* 8H-ZnS (space group P63mc), -1% biaxial strain in the (0001) plane: PET-OMAD-S (machine-learned potential) volume per atom 19.0 Å³ per atom [experiment: unstrained ZnS (8-layer polytype, P63mc): volume = 19.71 Å³/atom (diffraction)]
* tetragonal GeBiSbSe4 (space group I-4m2): DFT (PBE) density 6.224 g cm⁻³, mean nearest-neighbor separation 2.864 Å, unit-cell parameter a 5.807 Å, cell parameter along the c axis 11.38 Å, d_avg (Se site to first-shell neighbours) 2.894 Å